compound; space group; functional; result; experiment
rhombohedral Au3 Rb3 Sb2; R-3m; r²SCAN+rVV10; net magnetic moment 0.00 μB/atom; -
tetragonal As1 Li1 Mn1; P4/nmm; r²SCAN+rVV10; "largest atomic moment 3.76 μB; magnetisation 0.00 T; lead of parallel spins over the best other order -494 meV per magnetic atom"; ordered moment = 3.72 μB (for Mn, at 1.6 K, by neutron diffraction, on a powder)